MS2 gives an antimony-on-tin substitution (SbSn) in Sn2ZnNa6 in C2/m (25% Sb-doped) a density of states within about 0.4 eV of the Fermi level of 0.223 states/eV per atom.
GGA-PBEsol gives L12 ScPt3 in Pm-3m a density of states within about 0.4 eV of the Fermi level of 0.599 states/eV per atom.
GGA-PBEsol gives a neutral silicon vacancy (VSi) (site 3 of 6) in Si2CGe in P3m1 (periodic cell with 36 atoms) a density of states within about 0.4 eV of the Fermi level of 0.206 states/eV per atom.
r2SCAN meta-GGA gives Al7CuRu8 in I4/mmm a density of states within about 0.4 eV of the Fermi level of 0.777 states/eV per atom.
GGA-PBE gives the neutral nitrogen interstitial (N_i) in face-centered cubic Rh (periodic cell with 27 atoms) a density of states within about 0.4 eV of the Fermi level of 1.334 states/eV per atom.
GGA-PBEsol gives neutral magnesium on the cadmium site (MgCd) in ordered Mg0.5Cd0.5Ag in Fm-3m (periodic cell with 32 atoms) a density of states within about 0.4 eV of the Fermi level of 0.279 states/eV per atom.
DFT-LDA gives a neutral silicon vacancy (VSi) in ordered TiSi0.5Ge0.5 in P2/m (+1.5% biaxial epitaxial strain on (001) (ordered-phase indexing), 24-atom simulation cell) a density of states within about 0.4 eV of the Fermi level of 0.727 states/eV per atom.
DFT-LDA gives an iodine-on-tellurium substitution (I_Te) (site 3 of 4) in V3WS4Te4 in P3m1 (6.25% I-doped) a density of states within about 0.4 eV of the Fermi level of 0.557 states/eV per atom, a spin polarisation near the Fermi level of -25.65 %, a net spin moment of the cell of 9.144 μB and a largest spin moment on one atom of 0.870 μB.
GGA-PBEsol predicts that a silver-on-molybdenum substitution (AgMo) in MoWNb in P3m1 (25% Ag-doped) has a density of states within about 0.4 eV of the Fermi level of 0.721 states/eV per atom.
GGA-PBE gives LaB2C2 in P4/mbm a density of states within about 0.4 eV of the Fermi level of 0.195 states/eV per atom.
DFT-LDA predicts that Pd substituting for Ni (next to 1 Ge, 6 Ni and 6 Si) in Ni4GeSi3 in R3 (25% Pd) has a density of states within about 0.4 eV of the Fermi level of 0.399 states/eV per atom.
RPBE gives a freestanding sheet of TaS2 (remark: doubtful) a density of states within about 0.4 eV of the Fermi level of 0.614 states/eV per atom.
GGA-PBE gives Au substituting for Ni in L12 PdNi3 in Pm-3m (16.7% Au) a density of states within about 0.4 eV of the Fermi level of 1.492 states/eV per atom, a spin polarisation near the Fermi level of -64.77 %, a net spin moment of the cell of 3.812 μB and a largest spin moment on one atom of 0.776 μB.
r2SCAN meta-GGA gives ZnAg4MgLi2 in R-3m a density of states within about 0.4 eV of the Fermi level of 0.283 states/eV per atom.
revTPSS predicts that a neutral N vacancy (next to 2 Nb and 4 Zr) in ZrNbN2 in Pmma (32-atom cell) has a density of states within about 0.4 eV of the Fermi level of 0.403 states/eV per atom.
optB88-vdW predicts that neutral niobium on the tungsten site (NbW) in WNbSi4 in Cmmm (periodic cell with 36 atoms) has a density of states within about 0.4 eV of the Fermi level of 0.273 states/eV per atom.
r²SCAN+rVV10 gives MgMn6Ge6 in P6/mmm a density of states within about 0.4 eV of the Fermi level of 0.431 states/eV per atom, a spin polarisation near the Fermi level of -18.71 % and a largest spin moment on one atom of 2.532 μB. As measured, it has an ordered moment of 2.02 μB (for Mn, 1.4 K, neutron powder diffraction).
LAK predicts that a tin-on-arsenic substitution (SnAs) (site 2 of 2) in MoNbAs2 in P-3m1 (site fraction 1/16) has a density of states within about 0.4 eV of the Fermi level of 0.455 states/eV per atom.
GGA-PBE predicts that a hafnium-on-zirconium substitution (HfZr) in ZrN in P63/mmc (12.5% Hf-doped) has a density of states within about 0.4 eV of the Fermi level of 0.265 states/eV per atom.
vdW-DF-C09 predicts that an aluminum-on-tantalum substitution (AlTa) in TaSiCSn in Pmm2 (12.5% Al-doped) has a density of states within about 0.4 eV of the Fermi level of 0.450 states/eV per atom.
DFT-LDA predicts that ZrCl3 in P63/mcm ((0001) biaxial strain, ε∥ = +1.6%) (remark: doubtful: the k-points may have missed a band edge, or a crossing of bands) has a density of states within about 0.4 eV of the Fermi level of 0.584 states/eV per atom.
GGA-PBE predicts that a neutral Y-on-Co antisite in YIrCoSi2 in I-4m2 (25-atom cell) has a density of states within about 0.4 eV of the Fermi level of 0.467 states/eV per atom.
PBE+D3(BJ) gives a neutral W-on-Nb antisite in NbWS2Te2 in P3m1 (24-atom cell) (remark: doubtful) a density of states within about 0.4 eV of the Fermi level of 0.356 states/eV per atom.
GGA-PBEsol gives a neutral tantalum vacancy (VTa) (site 1 of 2) in TaWTiC3 in Pm (periodic cell with 24 atoms) a density of states within about 0.4 eV of the Fermi level of 0.329 states/eV per atom.
GGA-PBE predicts that an indium-on-gallium substitution (InGa) (next to 4 Ga and 8 Ta) in Ga3Ta2 in P4/m (site fraction 1/18) has a density of states within about 0.4 eV of the Fermi level of 0.467 states/eV per atom.
GGA-PBEsol gives neutral arsenic on the boron site (AsB) in In2BP2As in I-4m2 (periodic cell with 30 atoms) (remark: doubtful) a density of states within about 0.4 eV of the Fermi level of 0.254 states/eV per atom.
PW91 predicts that ZrGeSb in P4/nmm has a density of states within about 0.4 eV of the Fermi level of 0.357 states/eV per atom.
GGA-PBEsol gives a sulfur-on-phosphorus substitution (SP) in CuCaP in P63/mmc (site fraction 1/8) a density of states within about 0.4 eV of the Fermi level of 0.316 states/eV per atom.
GGA-PBEsol predicts that Rh3Fe3SiGe2 in P-6 has a density of states within about 0.4 eV of the Fermi level of 0.810 states/eV per atom, a spin polarisation near the Fermi level of -60.81 % and a largest spin moment on one atom of 2.609 μB.
GGA-PBE gives PtZrSi2 in Pmn21 a density of states within about 0.4 eV of the Fermi level of 0.340 states/eV per atom.
vdW-DF-C09 gives an indium-on-iron substitution (InFe) (site 2 of 3) in Fe5MnSe6 in P-3m1 (20% In-doped) a density of states within about 0.4 eV of the Fermi level of 0.886 states/eV per atom, a spin polarisation near the Fermi level of -11.37 %, a net spin moment of the cell of 5.206 μB and a largest spin moment on one atom of 3.140 μB.
GGA-PBEsol predicts that a neutral copper vacancy (VCu) in AlCuTi2 in P4/mmm (periodic cell with 32 atoms) has a density of states within about 0.4 eV of the Fermi level of 1.105 states/eV per atom, a net spin moment of the cell of 0.001 μB and a largest spin moment on one atom of 0.000 μB.